DFT results

In the lab, NaO3Br (P213) shows a formation enthalpy of -334.1 kJ/mol (298.15 K, National Bureau of Standards evaluation of thermochemical measurements). revPBE predicts that NaO<sub>3</sub>Br (space group No. 198) (remark: doubtful: it includes the strain energy of another functional's geometry) has an enthalpy of formation of -0.41 eV atom⁻¹.
DFT-PBEsol predicts that TiV<sub>4</sub>Si<sub>3</sub> (space group No. 140) has an enthalpy of formation of -0.61 eV atom⁻¹.